DFT results

Task: estimate the RPBE result for Co1 Pd1 [P-6m2] (uniaxial strain ∥ [11-20]: +2.4%, transverse dimensions constant).
Answer: magnetic moment 1.1 μB per atom
When unstrained Co1 Pd1 (Fm-3m) is measured, the saturation moment per atom is 1.16 μB (extrapolated to 0 K and infinite field, magnetic induction).

Q: What does PBE give for Co3 Fe1 Ni14 Y6 [R3m]?
A: The magnetic moment is 0.3 μB per atom.

Task: estimate the r2SCAN result for Cr3 Li4 O8 Ti1 [C2/m].
Answer: magnetic moment 0.1 μB per atom

Task: estimate the r2SCAN result for rutile-type FeF2 (+1% [001] uniaxial strain).
Answer: magnetic moment 0.0 μB per atom
Experimentally, FeF2 (amorphous) has a saturation moment per atom of 1.3 μB (film, approximate; saturated at high field, below 21 K, magnetization).

Task: estimate the rev-vdW-DF2+U result for Mn1 Te2 Zn1 [Cm] (under biaxial strain of +1.5% in the (010) plane).
Answer: magnetic moment 0.0 μB per atom

Task: estimate the PBE result for Fe3 N1 Rh1 [Pm-3m] (under biaxial strain of -1.6% in the (111) plane).
Answer: magnetic moment 1.3 μB per atom
Experimentally, unstrained Fe3 N1 Rh1 (Pm-3m) has a saturation moment per atom of 1.66 μB (powder, saturation magnetisation).

Task: estimate the HSE03 result for Ba2FeNbO6 [P4/mmm] (remark: not the ground state).
Answer: magnetic moment 0.5 μB per atom

Task: estimate the optB88-vdW result for Fe1 Mn1 Pd3 Pt3 [Amm2].
Answer: magnetic moment 1.1 μB per atom

Q: What does PBE give for Co2 Pd1 [P-3m1]?
A: The magnetic moment is 1.3 μB per atom.

Task: estimate the PBEsol result for Fe6GaSn [P-6m2].
Answer: magnetic moment 1.6 μB per atom

Task: estimate the RPBE result for Fe3 Sn1 [P63/mmc] (moments aligned ferromagnetically).
Answer: magnetic moment 1.7 μB per atom
When Fe3 Sn1 (P63/mmc) is measured, the saturation moment per atom is 1.7 μB (single crystal, 2 K, SQUID magnetometry).

Task: estimate the PBE result for Si3 Ta2 V3 [Ibam].
Answer: magnetic moment 0.0 μB per atom